[v2-sregTM] PtNi4 (I4/m), +1.6% biaxial strain in the (001) plane: DOS within ~0.2 eV of EF = 1.302 states/eV per atom, degree of spin polarisation around EF = -72.99 %, largest atomic spin magnetic moment = 0.711 Bohr magnetons
[BLYP] orthorhombic Mn₃CuAl₄ (Pmmm, #47), +2.4% (001) biaxial strain, out-of-plane dimension fixed: DOS within ~0.2 eV of EF = 0.845 states/eV per atom, degree of spin polarisation around EF = -38.48 %, largest atomic spin magnetic moment = 2.006 Bohr magnetons
[r²SCAN] tetragonal PbMgSe₂ (P4/mmm, #123): DOS within ~0.2 eV of EF = 0.264 states/eV per atom
[SCAN] IrGe (Pnma), +5.4% shear strain between [100] and [001]: DOS within ~0.2 eV of EF = 0.505 states/eV per atom
[r²SCAN] tetragonal FeCo₄AgGa₂ (P4/mmm, #123), at the lattice parameters of FeRh₄AgGa₂: DOS within ~0.2 eV of EF = 0.648 states/eV per atom, degree of spin polarisation around EF = -47.33 %, largest atomic spin magnetic moment = 3.059 Bohr magnetons
[r²SCAN] rhombohedral CoPd (R-3m, #166), under 6 GPa pressure: DOS within ~0.2 eV of EF = 0.949 states/eV per atom, mean Fermi speed = 4.041 10⁵ m/s, degree of spin polarisation around EF = -73.80 %, largest atomic spin magnetic moment = 2.091 Bohr magnetons; vs observed: Co0.5Pd0.5 (alloy, Fm-3m) at ambient pressure: ordered moment 1.97 μB (for Co, magnetic diffuse neutron scattering)
[HSE] LaMnSiN (P4/nmm): DOS within ~0.2 eV of EF = 0.310 states/eV per atom, degree of spin polarisation around EF = -12.82 %, largest atomic spin magnetic moment = 3.077 Bohr magnetons
[GGA-PBEsol] cubic ZrIr₇ (Fm-3m, #225): DOS within ~0.2 eV of EF = 0.732 states/eV per atom, modulus of rigidity (Hill average) = 199.8 GPa, VRH-averaged elastic modulus E = 501.2 GPa, elastic stiffness constant C11 = 541.6 GPa, elastic stiffness constant C12 = 238.5 GPa, elastic stiffness constant C44 = 240.5 GPa